{"compound": "Pt3SSe2Te3", "space_group": "P3m1", "method": "PBE+D3(BJ)", "heat of formation [eV per atom]": -0.36}
{"compound": "CaFCl", "space_group": "P6_3/mmc", "system": "(11-20) surface plane, film thickness 5.9 Å", "method": "PBE+D3(BJ)", "remark": "doubtful: it includes the strain energy of another functional's geometry", "γ_surf [J/m²]": 0.80}
{"compound": "NbTaAl2O8", "space_group": "Cm", "method": "r²SCAN+rVV10", "remark": "doubtful: the cell and its end members may not have kept one structure", "AlTaO4–AlNbO4 mixing energy (Cmc21 endmembers as reference) [meV per atom]": 1.339}
{"compound": "HgCdTe2", "space_group": "P3m1", "system": "(11-20) surface plane, film thickness 7.0 Å", "method": "PBE", "ionization energy [eV]": 5.34}
{"compound": "InAlSnGeO6", "space_group": "R3", "method": "PBEsol", "hole eff. mass (directional harmonic avg.) [m₀]": 1.489, "SnIn2GeO6–SnAl2GeO6 mixing energy (R3 endmembers as reference) [meV per atom]": -22.05}
{"compound": "VTiHf2O8", "space_group": "Pm", "method": "PBEsol", "max. atomic spin moment ms [μB]": 0.686}
{"compound": "ZnNaAs", "space_group": "P4/nmm", "system": "(100) surface plane, film thickness 10.3 Å", "method": "PBEsol", "γ_surf [J/m²]": 0.56}
{"compound": "Bi5SbSe3Te3", "space_group": "P3m1", "method": "GFN1-xTB (tight binding)", "compression modulus [GPa]": 65}
{"compound": "Ca2Be4AsP3", "space_group": "Cm", "method": "PBE", "cell volume per atom [Å³/atom]": 16.4}
{"compound": "Li2HCl", "space_group": "R-3m", "system": "(11-20) surface plane, film thickness 8.3 Å", "method": "PW91", "remark": "doubtful: it includes the strain energy of another functional's geometry", "γ_surf [J/m²]": 0.25}
{"compound": "ScN", "system": "(001) film, about 9 Å thick, with Y for the outermost Sc", "method": "TPSS", "remark": "doubtful: the gap is so narrow that the bands may be crossed or inverted", "computed energy band gap [eV]": 0.10}
{"compound": "MoWTe4", "space_group": "P-6m2", "system": "In substitutional on Mo, 1/4 substitution", "method": "PBE", "remark": "doubtful", "total magnetization of the cell [μB]": 0.333, "max. atomic spin moment ms [μB]": 0.164}
{"compound": "B2CTe", "space_group": "R3m", "system": "2D sheet, 1 layer thick", "method": "PET-OMat-S (machine-learned potential)", "remark": "doubtful: it includes the strain energy of another functional's geometry", "heat of formation [eV per atom]": 0.72}
{"compound": "WC-type NbN", "space_group": "P-6m2", "system": "Ta substituting for Nb, 5.56% Ta", "method": "r²SCAN+rVV10", "mean density of states in a window of roughly ±0.4 eV centred on EF [states/eV per atom]": 0.097}
{"compound": "Pd2LaSb2", "space_group": "P4/nmm", "system": "(100) surface plane, film thickness 7.0 Å", "method": "PBEsol", "computed energy band gap [eV]": 0.00, "observed": "bulk Pd2LaSb2 (CaBe2Ge2 type, P4/nmm): band gap 0 eV (a metal, no gap)"}
{"compound": "alpha-silicon nitride", "method": "WC", "remark": "doubtful: it includes the strain energy of another functional's geometry", "heat of formation [eV per atom]": -1.35, "observed": "formation enthalpy -850.9 kJ/mol (α)"}
{"compound": "Li3NaH4", "space_group": "Pm-3m", "method": "PBEsol+D3(BJ)", "heat of formation [eV per atom]": -0.39}
{"compound": "Pd2GeSi", "space_group": "Pmn2_1", "system": "(100) surface plane, film thickness 5.2 Å", "method": "LDA", "workfunction [eV]": 4.81}
{"compound": "Zn2Cd2SSe3", "space_group": "Pm", "method": "PBEsol", "computed energy band gap [eV]": 0.86}
{"compound": "fluorite cadmium fluoride", "system": "(111) surface plane, film thickness 9.3 Å", "method": "revTPSS", "ionization energy [eV]": 8.21, "observed": "CdF2 (Fm-3m): ionisation energy 11.7 eV (photoemission threshold, Ar-sputtered and annealed surface, UPS)"}
{"compound": "MgBaGe", "space_group": "P4/nmm", "system": "(100) surface plane, film thickness 11.6 Å", "method": "BLYP", "remark": "doubtful", "mean density of states in a window of roughly ±0.2 eV centred on EF [states/eV per atom]": 0.279}
{"compound": "In3P2Sb", "space_group": "Imm2", "system": "(010) surface plane, film thickness 19.4 Å", "method": "AM05", "ionization energy [eV]": 4.45}
{"compound": "nickel diarsenide (NiAs2)", "space_group": "Fm-3m", "method": "PBE", "cell volume per atom [Å³/atom]": 16.8, "observed": "NiAs2 (Pnnm): volume 16.29 Å³/atom (diffraction)"}
{"compound": "zinc-blende beryllium selenide", "system": "Sb substitutional on Se, 1/27 substitution", "method": "PBEsol", "energy of substitution [eV]": 3.48}